As measured, Ta3Au (Pm-3n) has a = 5.224 Å (A15). At the r2SCAN meta-GGA level, A15 Ta3Au shows a lattice constant a of 5.214 Å, a density of 17.34 g/cm³ and a mean distance to the nearest neighbour of 2.684 Å.

Measurements on unstrained Sn (white tin, I41/amd) find a = 5.82, c = 3.17 Å (298 K). Measurements on unstrained Sn (β (white, body-centred tetragonal), I41/amd) find a density of 7.29 g/cm³. At the r2SCAN meta-GGA level, β-elemental tin (under uniaxial strain of -0.5% in the [001] direction) shows a lattice constant a of 5.875 Å, a lattice constant c of 3.189 Å, a density of 7.164 g/cm³, a mean distance to the nearest neighbour of 3.044 Å, a shortest distance from Sn to its first shell of neighbours of 3.044 Å and a longest distance from Sn to its first shell of neighbours of 3.189 Å.

According to r2SCAN meta-GGA, Ge4SSeTe2 (space group R-3m) (at 1.5 GPa) has a lattice constant a of 4.036 Å, a lattice constant c of 39.27 Å, a density of 5.906 g/cm³, a mean distance to the nearest neighbour of 2.810 Å and a mean distance from the Ge site to its 6 nearest neighbours of 2.850 Å.

According to r2SCAN meta-GGA, RhCu2Ga (space group P4/mmm) has a lattice constant a of 3.598 Å, a lattice constant c of 3.910 Å, a density of 9.836 g/cm³ and a mean distance to the nearest neighbour of 2.544 Å.

Measurements on unstrained Sc2Se3 (Sc2S3 type, orthorhombic, Fddd) find a density of 4.55 g/cm³ (298 K). At the HSE06 hybrid DFT level, scandium sesquiselenide (space group Pnma) (+3% (001) biaxial strain) shows a lattice constant a of 10.87 Å, a lattice constant b of 3.886 Å, a lattice constant c of 10.31 Å, a density of 4.987 g/cm³, a mean distance to the nearest neighbour of 2.752 Å and a shortest distance from Se to its first shell of neighbours of 2.728 Å.

At the r2SCAN meta-GGA level, HfNb2N (space group P4/nmm) (+1% (001) biaxial strain) shows a lattice constant a of 3.309 Å, a lattice constant c of 11.14 Å, a density of 10.30 g/cm³, a mean distance to the nearest neighbour of 2.319 Å, a shortest distance from N to its first shell of neighbours of 2.156 Å and a longest distance from N to its first shell of neighbours of 2.341 Å.

In the lab, MgMoN2 (P63/mmc) shows a = 2.911, c = 10.55 Å (powder XRD). At the r2SCAN meta-GGA level, MgMoN2 (space group P63/mmc) shows a lattice constant a of 2.911 Å, a lattice constant c of 10.52 Å, a density of 6.379 g/cm³, a mean distance to the nearest neighbour of 2.127 Å, a shortest distance from N to its first shell of neighbours of 2.120 Å and a longest distance from N to its first shell of neighbours of 2.148 Å.

At the r2SCAN meta-GGA level, ordered AlP0.75As0.25 (space group R-3m) shows a lattice constant a of 3.592 Å, a lattice constant c of 35.67 Å, a density of 3.446 g/cm³ and a mean distance to the nearest neighbour of 2.523 Å.

According to HSE06 hybrid DFT, MgHgTe2 (space group P-4m2) (+0.5% biaxial strain in the (001) plane) has a lattice constant a of 4.647 Å, a lattice constant c of 6.417 Å, a density of 5.754 g/cm³, a mean distance to the nearest neighbour of 2.812 Å, a shortest distance from Te to its first shell of neighbours of 2.801 Å and a longest distance from Te to its first shell of neighbours of 2.846 Å.

At the r2SCAN meta-GGA level, SrCaZrPbO6 (space group R3) (under uniaxial strain of -0.8% in the [1-100] direction) shows a lattice constant a of 5.781 Å, a lattice constant c of 14.44 Å, a density of 6.190 g/cm³, a mean distance to the nearest neighbour of 2.160 Å, a shortest distance from Ca to its first shell of neighbours of 2.373 Å and a longest distance from Ca to its first shell of neighbours of 2.470 Å.

In experiments on GaSbO4 (rutile, P42/mnm), the density is 6.54 g/cm³. According to r2SCAN meta-GGA, GaSbO4 (space group P21/c) has a lattice constant a of 5.514 Å, a lattice constant b of 4.626 Å, a lattice constant c of 5.552 Å, a density of 6.536 g/cm³, a mean distance to the nearest neighbour of 1.967 Å and a β of the conventional cell of 113.6 °.

Experiment gives unstrained Zn3PI3 (disordered defect zincblende, F-43m) a density of 4.87 g/cm³. At the r2SCAN meta-GGA level, Zn3PI3 (space group Pm) (under uniaxial strain of -2.4% in the [100] direction) shows a lattice constant a of 6.749 Å, a lattice constant b of 4.152 Å, a lattice constant c of 7.391 Å, a density of 4.873 g/cm³, a mean distance to the nearest neighbour of 2.464 Å and a shortest distance from Zn to its first shell of neighbours of 2.285 Å.

At the HSE06 hybrid DFT level, HfSeH2 (space group R3m) (-1.5% biaxial strain in the (0001) plane) shows a lattice constant a of 3.421 Å, a lattice constant c of 13.76 Å, a density of 9.271 g/cm³, a mean distance to the nearest neighbour of 2.149 Å, a shortest distance from Se to its first shell of neighbours of 2.571 Å and a longest distance from Se to its first shell of neighbours of 3.172 Å.

At the HSE06 hybrid DFT level, ordered AlP0.625Sb0.375 (space group Pm) shows a lattice constant a of 6.624 Å, a lattice constant b of 4.036 Å, a lattice constant c of 14.04 Å, a density of 3.256 g/cm³, a mean distance to the nearest neighbour of 2.425 Å and a β of the conventional cell of 90.00 °.

According to r2SCAN meta-GGA, SrMgAl4 (space group P6/mmm) has a lattice constant a of 4.612 Å, a lattice constant c of 7.312 Å, a density of 2.711 g/cm³, a mean distance to the nearest neighbour of 2.857 Å, a shortest distance from Sr to its first shell of neighbours of 3.465 Å and a longest distance from Sr to its first shell of neighbours of 3.656 Å.

At the r2SCAN meta-GGA level, Ta5V (space group Cmmm) shows a lattice constant a of 4.623 Å, a lattice constant b of 13.80 Å, a lattice constant c of 3.258 Å, a density of 15.27 g/cm³, a mean distance to the nearest neighbour of 2.780 Å and a shortest distance from Ta to its first shell of neighbours of 2.733 Å.

At the r2SCAN meta-GGA level, InAlN2 (space group P3m1) (at 7.5 GPa) shows a lattice constant a of 3.260 Å, a lattice constant c of 5.396 Å, a density of 5.679 g/cm³, a mean distance to the nearest neighbour of 1.926 Å, a shortest distance from Al to its first shell of neighbours of 1.836 Å and a longest distance from Al to its first shell of neighbours of 1.957 Å.

At the r2SCAN meta-GGA level, NaMg2AlS4 (space group I-42m) shows a lattice constant a of 5.970 Å, a lattice constant c of 10.13 Å, a density of 2.086 g/cm³ and a mean distance to the nearest neighbour of 2.361 Å.

At the r2SCAN meta-GGA level, Si2CGe (space group Pmn21) (-1.2% uniaxial strain along [010]) shows a lattice constant a of 3.388 Å, a lattice constant b of 6.209 Å, a lattice constant c of 5.637 Å, a density of 3.943 g/cm³, a mean distance to the nearest neighbour of 2.024 Å and a shortest distance from Si to its first shell of neighbours of 1.907 Å.

In the lab, Mg2GeO4 (olivine, Pnma) shows a density of 4.04 g/cm³. According to HSE06 hybrid DFT, magnesium orthogermanate (space group Imma) has a lattice constant a of 5.818 Å, a lattice constant b of 11.76 Å, a lattice constant c of 8.390 Å, a density of 4.287 g/cm³, a mean distance to the nearest neighbour of 1.860 Å and a shortest distance from Mg to its first shell of neighbours of 2.037 Å.

At the r2SCAN meta-GGA level, FeScF6 (space group R-3) (remark: doubtful: two programs disagree under PBEsol) shows a lattice constant a of 5.317 Å.

According to r2SCAN meta-GGA, AcZn2PN4 (space group I-42m) has a lattice constant a of 5.306 Å, a lattice constant c of 7.093 Å, a density of 7.398 g/cm³, a mean distance to the nearest neighbour of 1.890 Å and a mean distance from N to its nearest neighbour of 1.664 Å.

According to r2SCAN meta-GGA, Sc2IrNi (space group Cmmm) has a lattice constant a of 4.482 Å, a lattice constant b of 4.486 Å, a lattice constant c of 6.410 Å, a density of 8.783 g/cm³, a mean distance to the nearest neighbour of 2.746 Å and a mean distance from Ni to its 14 nearest neighbours of 2.928 Å.

According to r2SCAN meta-GGA, MgSc2SnO6 (space group R3) (at 12 GPa) has a lattice constant a of 5.207 Å, a lattice constant c of 13.80 Å, a density of 5.057 g/cm³, a mean distance to the nearest neighbour of 2.007 Å, a shortest distance from O to its first shell of neighbours of 2.003 Å and a longest distance from O to its first shell of neighbours of 2.182 Å.

At the r2SCAN meta-GGA level, Cu3VS3Se (space group R3m) shows a lattice constant a of 7.748 Å, a lattice constant c of 9.222 Å, a density of 4.330 g/cm³, a mean distance to the nearest neighbour of 2.248 Å, a shortest distance from Cu to its first shell of neighbours of 2.274 Å and a longest distance from Cu to its first shell of neighbours of 2.732 Å.

At the r2SCAN meta-GGA level, WTi3C4 (space group I4/mmm) shows a lattice constant a of 4.320 Å, a lattice constant c of 8.661 Å, a density of 7.714 g/cm³ and a mean distance to the nearest neighbour of 2.158 Å.

According to HSE06 hybrid DFT, MgZn3Se2Te2 (space group P3m1) (-3.6% biaxial strain in the (0001) plane) has a lattice constant a of 4.073 Å, a lattice constant c of 14.32 Å, a density of 5.114 g/cm³, a mean distance to the nearest neighbour of 2.529 Å, a shortest distance from Te to its first shell of neighbours of 2.588 Å and a longest distance from Te to its first shell of neighbours of 2.783 Å.

According to r2SCAN meta-GGA, LaFe2C2 (space group I4/mmm) (+1.5% (001) biaxial strain) has a lattice constant a of 3.492 Å, a lattice constant c of 10.24 Å, a density of 7.301 g/cm³, a mean distance to the nearest neighbour of 2.145 Å, a shortest distance from C to its first shell of neighbours of 1.924 Å and a longest distance from C to its first shell of neighbours of 1.924 Å.

As measured, NaC (Immm) has a = 4.189 Å (powder, diffraction, on the paper's own axes). As measured, NaC (tetragonal, I41/acd) has a density of 1.575 g/cm³. According to HSE06 hybrid DFT, disodium acetylide (space group Immm) has a lattice constant a of 4.155 Å, a lattice constant b of 5.401 Å, a lattice constant c of 6.339 Å, a density of 1.635 g/cm³ and a mean distance to the nearest neighbour of 1.922 Å.

When TeO2 (phase not stated) is measured, the density is 5.89 g/cm³ (given as specific gravity). According to HSE06 hybrid DFT, TeO2 (space group Fdd2) has a lattice constant a of 8.258 Å, a lattice constant b of 10.34 Å, a density of 5.453 g/cm³, a mean distance to the nearest neighbour of 1.871 Å, a shortest distance from O to its first shell of neighbours of 1.871 Å and a longest distance from O to its first shell of neighbours of 2.113 Å.

According to r2SCAN meta-GGA, Mg3Sb2O8 (space group R-3m) has a lattice constant a of 6.138 Å, a lattice constant c of 14.26 Å, a density of 4.758 g/cm³, a mean distance to the nearest neighbour of 1.931 Å and a mean distance from Sb to its 4 nearest neighbours of 1.886 Å.

According to r2SCAN meta-GGA, Na3LiSr2O4 (space group Cm) (+2% (100) biaxial strain) has a lattice constant a of 13.88 Å, a lattice constant b of 3.727 Å, a lattice constant c of 6.473 Å, a density of 3.531 g/cm³, a mean distance to the nearest neighbour of 2.284 Å and a shortest distance from O to its first shell of neighbours of 1.998 Å.